K2TlBr3 (Immm), (001) surface, 20.9 Å film | LAK | computed band gap: 4.03 eV
Bi₂In₃Ca (001) surface (C2/c, No. 15), d_slab = 13.2 Å | WC | computed band gap: 0.00 eV
CuAu₂Ta (110) surface (P4mm, No. 99), d_slab = 6.1 Å | DFT-HSE06 | computed band gap: 0.00 eV
ordered GeS₀.₂₅Se₀.₇₅ (P2₁/m, No. 11), two-dimensional crystal, 2-layer stack | DFT-HSE06 | computed band gap: 1.71 eV [experimental value: GeS0.25Se0.75 (alloy, Pnma): band gap = 1.27 eV (nanostructure, diffuse reflectance)]
ordered TiTe₂.₅Se₀.₅ (Pm, No. 6) | DFT (LDA) | computed band gap: 0.00 eV
NiPd₂ (001) surface (C2/m, No. 12), d_slab = 11.6 Å | DFT-HSE06 | computed band gap: 0.00 eV
BiCdBaF (100) surface (P4/nmm, No. 129), d_slab = 9.3 Å | HISS+SOC | computed band gap: 0.76 eV
GaZnIrTi (110) surface (F-43m, No. 216), d_slab = 12.9 Å | WC | computed band gap: 0.00 eV